## InP, (111)-plane biaxial strain: +1%
PET-OMat-S (machine-learned potential) results
mean κ_lat (T = 300 K): 62.95 W/m·K
phonon thermal conductivity perpendicular to the c-axis at room temperature: 62.87 W/m·K
lattice thermal conductivity parallel to c (300 K): 63.13 W/m·K
κl,avg (300 K, no isotope scattering): 63.47 W/m·K
observed: InP (F-43m): thermal conductivity 0.68 W/(cm K) (300 K, n-type); InP (zincblende, F-43m): thermal conductivity 0.67 W/(cm K), or 67 W/(m K) (300 K, n-type, 7e15 to 2e17 cm-3, macrocrystalline); unstrained InP (zincblende, F-43m): thermal conductivity 70 W/(m K) (298 K)

## hexagonal close-packed Sn
r²SCAN results
near-Fermi-level density of states (DOS, window half-width ≈ 0.2 eV): 0.495 states/eV per atom
mean carrier speed at the Fermi energy: 13.05 10⁵ m/s
ΔE vs. the cubic diamond phase: 243.4 meV per atom

## alpha-GeTe (R3m), -1% biaxial strain in the (0001) plane
r²SCAN results
strain energy per atom: 1.679 meV per atom
average in-plane stress (σxx + σyy)/2 (tensile > 0): -0.943 GPa

## tetragonal CsZnPS4 (I-4)
PET-OMat-S+D3(BJ) (machine-learned potential) results
remark: doubtful: the cell is unstable against strain in DFT
elastic tensor component C11: 50.50 GPa
elastic tensor component C12: 22.20 GPa
elastic tensor component C13: 23.98 GPa
elastic tensor component C33: 24.93 GPa
elastic tensor component C44: -75.13 GPa

## tetragonal GaAl3N4 (I-42m), (100)-plane biaxial strain: -3%
GGA-PBEsol results
calculated smallest direct gap: 3.122 eV
observed: Al0.75Ga0.25N (alloy, wurtzite, P63mc): band gap 5.25 eV (film, 300 K, deep-UV photoluminescence)

## rock salt BaS (Fm-3m), under 6 GPa
MACE-MPA-0 (machine-learned potential) results
atomic volume: 30 Å3/atom
observed: BaS (Fm-3m) at ambient pressure: volume 32.58 Å³/atom (diffraction)

## cubic Ga3BP4 (P-43m)
GGA-PBEsol results
me*: 0.28 m_e

## orthorhombic TiO2 (Pnma)
Buckingham (force field) results
remark: doubtful: it relaxed to a cell whose proportions differ from the given one's by over 8%
atomic volume: 17 Å3/atom
observed: TiO2 (P42/mnm): volume 10.39 Å³/atom (diffraction)

## hexagonal WC (P-6m2), (0001)-plane biaxial strain: +3%
r²SCAN results
phonon resistivity ρph perpendicular to c at room temperature: 14.05 μΩ cm
phonon-limited electrical resistivity ρc at room temperature: 22.53 μΩ cm
electron-phonon coupling constant λ: 0.176
electronic MFP λe (T = 300 K): 18.87 nm
observed: unstrained WC (WC type, P-6m2): resistivity 19.2 μΩ cm

## tetragonal ScAlN2 (P4/mmm), uniaxial strain ε = +1.2% along [110]
GGA-PBE results
hole effective mass mh* harmonically averaged over directions: 0.292 m_e
strain energy per atom: 1.344 meV per atom
axial stress under uniaxial loading (tensile positive): 3.635 GPa

## hcp Ag (P63/mmc), (0001)-plane biaxial strain: +1%
GFN1-xTB (tight binding) results
softest optical mode frequency at q = 0 (negative if unstable): 70.15 cm⁻¹

## ZnO, (0001)-plane biaxial strain: +0.5%
GGA-PBEsol results
elastic tensor component C33: 207.1 GPa
elastic tensor component C44: 36.22 GPa
strain energy per atom: 0.161 meV per atom
average in-plane stress (σxx + σyy)/2 (tensile > 0): 1.092 GPa
VRH Poisson's ratio: 0.373
isotropic aggregate VP: 5.878 km s⁻¹
observed: unstrained ZnO (P63mc): C33 211 GPa, Poisson's ratio 0.36 (polycrystal, 298 K), longitudinal speed of sound 6.33 km/s; unstrained ZnO (wurtzite, P63mc): C44 44 GPa (298 K)

## cubic CoAl (P213)
PET-OMat-S (machine-learned potential) results
atomic volume: 12 Å3/atom

## tetragonal CsO2 (I4/mmm)
revPBE results
near-Fermi-level density of states (DOS, window half-width ≈ 0.2 eV): 2.401 states/eV per atom
mean carrier speed at the Fermi energy: 0.723 10⁵ m/s

## hcp Cd (P63/mmc), (10-10)-plane biaxial strain: +1.5%
GGA-PBEsol results
mean carrier speed at the Fermi energy: 13.02 10⁵ m/s
isotropically averaged Drude plasma energy: 7.990 eV
directionally averaged resistivity–mean free path product: 11.59 10⁻¹⁶ Ω m²
average in-plane stress (σxx + σyy)/2 (tensile > 0): 1.645 GPa

## trigonal SnSi3 (P3m1)
SCAN results
calculated band gap: 0.2 eV

## In (I4/mmm), +1% uniaxial strain along [100]
GGA-PBEsol results
atomic volume: 26 Å3/atom
observed: unstrained In (I4/mmm): volume 26.02 Å³/atom (diffraction)

## BAlSb2 (R3m)
GGA-PBEsol results
θD^el: 323.4 K

## trigonal BeZnSeTe (P3m1), (0001)-plane biaxial strain: -1%
GGA-PBEsol results
elastic tensor component C33: 143.8 GPa
elastic tensor component C44: 27.12 GPa
strain energy per atom: 2.455 meV per atom
average in-plane stress (σxx + σyy)/2 (tensile > 0): -1.480 GPa
VRH Poisson's ratio: 0.282
isotropic aggregate VP: 4.601 km s⁻¹

## defect chalcopyrite CdGa2Se4 (I-4), on the lattice of CdAl2Se4
PBE0@PBE results
calculated band gap: 3.0 eV
observed: unstrained CdGa2Se4 (I-4): band gap 2.43 eV (single crystal, photoelectric measurements)

## rhombohedral GaAlN2 (R-3m), fixed InAlN2 cell
LDA results
hole effective mass mh* harmonically averaged over directions: 0.870 m_e

## cubic TaWNb2 (Fm-3m)
r²SCAN results
near-Fermi-level density of states (DOS, window half-width ≈ 0.2 eV): 1.015 states/eV per atom
mean carrier speed at the Fermi energy: 6.313 10⁵ m/s
Hill-averaged shear modulus GH: 55.52 GPa
Hill-averaged Young's modulus: 153.3 GPa
elastic tensor component C11: 316.7 GPa
elastic tensor component C12: 162.9 GPa

## tetragonal TiTaAl2 (I4/mmm)
TPSS results
near-Fermi-level density of states (DOS, window half-width ≈ 0.2 eV): 0.612 states/eV per atom
mean carrier speed at the Fermi energy: 4.355 10⁵ m/s
isotropically averaged Drude plasma energy: 4.997 eV
in-plane Drude plasma frequency: 4.911 eV
c-axis Drude plasma frequency: 5.166 eV
directionally averaged resistivity–mean free path product: 10.36 10⁻¹⁶ Ω m²

## HfSiC2 (P3m1), +3% uniaxial strain along [1-100]
GGA-PBE results
strain energy per atom: 7.339 meV per atom
axial stress under uniaxial loading (tensile positive): 5.889 GPa